Computed values

When Hg3Te2Br2 [I213, #199] is calculated with r2SCAN+rVV10, the volume per atom is 31.4 Å3/atom. Experimentally, it has a volume of 31.01 Å³/atom (diffraction). We ran r2SCAN+U, with Eu²⁺ and U = 5 eV on EuGeO4H2 [I-42d] and found that its lowest empty 4f level in r2SCAN+U is 13.7 eV and its r2SCAN+U energy of the highest occupied 4f state is 3.0 eV.